{"compound": "C6H14Cl4CoN2", "space_group": "P21/c", "method": "SCAN+rVV10", "largest atomic spin magnetic moment [Bohr magnetons]": 2.577}
{"compound": "K₃NiO₂", "space_group": "P4₂/mnm", "system": "-3% biaxial strain in the (110) plane", "method": "HSE06", "largest atomic spin magnetic moment [Bohr magnetons]": 0.932}
{"compound": "Co2HfZr2S8", "space_group": "C2/m", "system": "on the lattice of Mn2HfZr2S8", "method": "HSE03", "largest atomic spin magnetic moment [Bohr magnetons]": 1.038}
{"compound": "WCo4Al", "space_group": "F-43m", "method": "r²SCAN", "remark": "doubtful", "largest atomic spin magnetic moment [Bohr magnetons]": 1.526}
{"compound": "CoCrH₆", "space_group": "R3̄", "method": "r²SCAN", "largest atomic spin magnetic moment [Bohr magnetons]": 3.107, "median of the energy distribution of optical transitions [eV]": 2.911}
{"compound": "Sr2La2NiW2O12", "space_group": "R-3m", "system": "at 20 GPa", "method": "PBEsol", "largest atomic spin magnetic moment [Bohr magnetons]": 1.474, "experiment": "Sr2La2NiW2O12 (R-3) at ambient pressure: ordered moment = 1.84 μB (for Ni, 1.7 K, neutron powder diffraction)"}
{"compound": "Ba₂LaRuO₆", "space_group": "R3̄", "system": "+3% uniaxial strain along [0001]", "method": "HSE06", "largest atomic spin magnetic moment [Bohr magnetons]": 2.197, "strain energy per atom [meV per atom]": 3.626, "uniaxial stress (tension positive) [GPa]": 2.311, "experiment": "unstrained Ba2LaRuO6 (P-1): ordered moment = 1.96 μB (powder, for Ru, neutron diffraction)"}
{"compound": "TiV₂SnS₈", "space_group": "P2/m", "method": "HSE06+D3(BJ)", "largest atomic spin magnetic moment [Bohr magnetons]": 1.050}
{"compound": "MgMn₂SSe₂", "space_group": "Imm2", "method": "PBEsol+SOC", "remark": "not the ground state", "largest atomic spin magnetic moment [Bohr magnetons]": 4.349, "largest magnitude of the atomic orbital moment μ_L [Bohr magnetons]": 0.009}
{"compound": "LiLa₂FeO₆", "space_group": "R3̄", "system": "+1.5% uniaxial strain along [0001]", "method": "HLE17", "remark": "not the ground state", "largest atomic spin magnetic moment [Bohr magnetons]": 2.669}
{"compound": "MgNiSn₂O₆", "space_group": "R3", "system": "spins alternating (10-11) planes", "method": "r2SCAN50", "largest atomic spin magnetic moment [Bohr magnetons]": 1.843, "energy with respect to the ferromagnetically initialized state [meV per Ni atom]": 0.74}
{"compound": "FeGe₂SeTe₂", "space_group": "C2/m", "method": "HSE06", "remark": "doubtful: the cell's symmetry or starting geometry may have kept it from a lower structure", "largest atomic spin magnetic moment [Bohr magnetons]": 3.433}